HfMnCo2H (space group Immm) by DFT (r2SCAN) => magnetic moment 1.20 Bohr magnetons per atom
AgPbVO<sub>4</sub> (space group P-1, No. 2) by DFT (r2SCAN) => magnetic moment 0.00 Bohr magnetons per atom
Y2Co3P4 (space group P-4m2) by DFT (r2SCAN) => atomic volume 14.9 A^3/atom
ZrRu<sub>2</sub>Si<sub>2</sub> (space group I4/mmm, No. 139) by DFT (r2SCAN) => calculated band gap E<sub>g</sub> 0.00 eV
MgPd<sub>2</sub>Ga (space group Fm-3m, No. 225) by DFT-PBE => compression modulus 120 GPa
PClF<sub>2</sub> (space group Pnma, No. 62) by r2SCAN+D4 => ρ 2.07 g/cm^3, energy above the lowest-energy combination of other phases 51 meV per atom
CuAu-ordered CuAlSe2 (space group P-4m2) by hybrid DFT (HSE06) => calculated band gap E<sub>g</sub> 1.91 eV; vs measured: CuAlSe2 (chalcopyrite, I-42d): band gap 2.67 eV (298 K)
LiBaSb (space group P4/nmm, No. 129) by HSEsol => atomic volume 30.1 A^3/atom; vs measured: LiBaSb (P63/mmc): volume 31.22 Å³/atom (293 K, diffraction)
MgAu<sub>7</sub>Sb (space group Amm2, No. 38) by r2SCAN+rVV10 => ρ 14.95 g/cm^3, energy above the lowest-energy combination of other phases 66 meV per atom, cohesive energy 3.60 eV per atom, D(E<sub>F</sub>) 0.33 per eV per atom
NbCo<sub>2</sub>Al<sub>5</sub> (space group I4/mmm, No. 139) by DFT (r2SCAN) => compression modulus 157 GPa
Cr<sub>2</sub>F<sub>7</sub> (space group Imma, No. 74) by r2SCAN+U => ρ 3.27 g/cm^3, energy above the lowest-energy combination of other phases 26 meV per atom
La<sub>2</sub>FeO<sub>2</sub>Cl<sub>4</sub> (space group P-4m2, No. 115) by r2SCAN+rVV10 => formation energy per atom -2.72 eV per atom
V<sub>2</sub>InC (space group P6<sub>3</sub>/mmc, No. 194) by DFT (r2SCAN) => magnetic moment 0.00 Bohr magnetons per atom
trivanadium pentoxide (space group Cmcm, No. 63) by DFT (r2SCAN) => atomic volume 11.0 A^3/atom; vs measured: V3O5 (C2/c): volume 10.17 Å³/atom (diffraction)
Pt<sub>2</sub>ZnGa<sub>3</sub> (space group P-4m2, No. 115) by DFT (r2SCAN) => calculated band gap E<sub>g</sub> 0.00 eV
zirconium trisulfide (space group P2<sub>1</sub>/m, No. 11) by HSEsol => atomic volume 20.8 A^3/atom